Al$_{4}$AuCo$_{2}$ (Imm2, orthorhombic) by GGA-PBEsol → volume 13.5 Å³ per atom
BiTeS (C2/m, monoclinic), +2% biaxial strain in the (001) plane, other dimensions held by GGA-PBEsol → mean distance to the nearest neighbour 2.751 Å, shortest distance from S to its first shell of neighbours 2.675 Å, longest distance from S to its first shell of neighbours 3.013 Å
MnCoPd2Ni2 (P2/m) by GGA-PBEsol → bulk modulus 185 GPa
C$_{26}$H$_{18}$Se$_{2}$ (P-1, triclinic), at 0.5 GPa by HSE06+D3(BJ) → volume 10.0 Å³ per atom [expt.: C26H18Se2 (P-1) at ambient pressure: volume 11.06 Å³/atom (292 K, diffraction)]
CaBeO$_{2}$ (I-42d, tetragonal) by r²SCAN → elastic constant C13 100.7 GPa, elastic constant C33 129.4 GPa, elastic constant C44 84.03 GPa, Poisson's ratio (Hill average) 0.319, longitudinal speed of sound in a polycrystal 7.991 km/s, transverse speed of sound in a polycrystal 4.118 km/s
Mn2GeCl6 (C2/m), spins up-down-up-down by HSE06 → largest spin moment on one atom 4.506 μB, energy relative to the parallel start -1.445 meV per Mn atom
Sn$_{2}$Sc$_{2}$Ba$_{2}$O (I4/mmm, tetragonal), on the lattice of Ba2Y2Sn2O by r²SCAN → mean distance to the nearest neighbour 2.779 Å, mean distance from the Sc site to its 2 nearest neighbours 2.419 Å
AlIn$_{6}$Sb$_{7}$ (R3m, rhombohedral), +2% uniaxial strain along [0001], other dimensions held by GGA-PBEsol → energy relative to the unstrained cell 3.385 meV/atom, uniaxial stress, positive in tension 1.586 GPa
MgPb$_{4}$S$_{2}$Se$_{3}$ (R-3m, rhombohedral) by GGA-PBEsol (remark: without LO-TO splitting) → highest zone-center phonon frequency 248 cm⁻¹
Co$_{8}$TaY$_{3}$ (R3m, rhombohedral) by GGA-PBEsol → formation energy -0.16 eV per atom
Sc$_{2}$Si$_{4}$O$_{11}$ (P-1, triclinic), +0.8% uniaxial strain along [100] by r2SCAN+D3(BJ) → lattice constant a 5.331 Å, lattice constant b 5.287 Å, lattice constant c 9.813 Å, density 2.580 g/cm³, mean distance to the nearest neighbour 1.666 Å, shortest distance from Sc to its first shell of neighbours 1.817 Å
SnHf$_{2}$S$_{5}$Se (P3m1, trigonal), +1.5% biaxial strain in the (0001) plane by r2SCAN+D3(BJ) → volume 23.4 Å³ per atom